- ScGaN2 (R-3m): PET-MAD-S 1.6 (machine-learned potential) average volume per atom 10.3 Å³/atom
- 3C-Ag: optB88-vdW average volume per atom 18.2 Å³/atom [experiment: volume = 17.06 Å³/atom (diffraction)]
- Ag2Au (R-3m): MACE-MPA-0 (machine-learned potential) average volume per atom 18.0 Å³/atom
- gamma-CuI: PBEsol average volume per atom 26.2 Å³/atom [experiment: volume = 27.74 Å³/atom (diffraction)]